Calculated properties

crystal & symmetry & system & theory & remark & result & observed \\
\hline
B2 YRh & - & - & B3LYP & - & μ$_{spin}$(Rh) 0.00 μ_B & - \\
galena (lead sulfide) & No. 225 & - & revPBE & - & G (polycrystalline average) 28.8 GPa; isotropic Young's modulus 72.1 GPa; aggregate Poisson's ratio 0.254; C$_{11}$ 113 GPa; C$_{12}$ 16.6 GPa; C$_{13}$ 16.6 GPa & shear modulus 31.9 GPa (295 K, Voigt-Reuss-Hill average of measured elastic constants), Young's modulus 70.2 GPa (300 K, ultrasonic pulse-echo), Poisson's ratio 0.276 (isotropic average of measured elastic constants), C11 126 GPa (cubic, single crystal, 298 K), C12 29.8 GPa (300 K) \\
Tl2Hg3Te4 & C2/c & - & optB86b-vdW & - & cell volume per atom 32 Å³/atom & volume 31.42 Å³/atom (293 K, diffraction) \\
wurtzite AlN & P63mc & - & PBEsol, harmonic, on the crystal relaxed again in that & - & highest vibrational frequency at Γ including longitudinal-transverse optical splitting 895 1/cm & zone-centre LO phonon 895 cm⁻¹ (wurtzite, E1 (E perpendicular to c)) \\
defect chalcopyrite mercury indium selenide & - & - & DFT-r2SCAN & - & formation energy -0.6 eV atom⁻¹ & - \\
ErSi (erbium monosilicide) & No. 63 & - & BLYP & - & lattice constant a 4.292 angstrom; b-axis lattice constant 10.559 angstrom; c 3.857 angstrom & a = 4.195, b = 10.353, c = 3.779 Å (diffraction, on the paper's own axes) \\
orthorhombic CaZrO3 & Pnma & - & rev-vdW-DF2 & - & lattice constant a 5.776 angstrom; b-axis lattice constant 8.015 angstrom; c 5.576 angstrom & a = 4.02 Å (perovskite, on the paper's own axes) \\
rock-salt VO & Fm-3m & on the r2SCAN+U structure & mBJ & - & calculated smallest direct gap 2.68 eV & - \\
rutile ZnF2 & P42/mnm & - & BLYP & the highest polar mode's & zone-center TO phonon frequency 333 1/cm & - \\
beta-palladium hydride & - & - & r2SCAN+D4 & - & lattice constant a 4.069 angstrom & a = 4.11 Å (β, NaCl type, extrapolated to stoichiometric PdH) \\
PbCrO$_4$ (lead chromate) & No. 14 & - & PBE0 & - & calculated smallest direct gap 3.90 eV & band gap 2.3 eV (monazite, monoclinic P21/n, optical absorption) \\
AlSb & F-43m & on the r2SCAN+rVV10 structure & G0W0@PBE & - & calculated smallest direct gap 2.26 eV & smallest direct gap 2.22 eV (300 K, optical) \\
LiTi$_2$O$_4$ spinel & - & - & AM05 & - & cell volume per atom 10 Å³/atom & volume 10.55 Å³/atom (diffraction) \\
rock-salt KCl & Fm-3m & - & r2SCAN+D4 & - & calculated energy band gap 5.9 eV & band gap 8.7 eV (rock salt, mostly low-temperature values) \\
Eu (europium) & No. 229 & - & r2SCAN0 & in the listed cell's axes, as a mean over any domains of the calculated Cmme structure & C$_{11}$ 21.4 GPa; C$_{12}$ 9.37 GPa; C$_{13}$ 9.37 GPa; C$_{33}$ 21.4 GPa; C$_{44}$ 16.8 GPa; C$_{66}$ 16.8 GPa & - \\
cubic ruthenium diselenide & - & - & B3LYP & - & lattice constant a 6.055 angstrom & a = 5.92 Å (C2 (pyrite type)) \\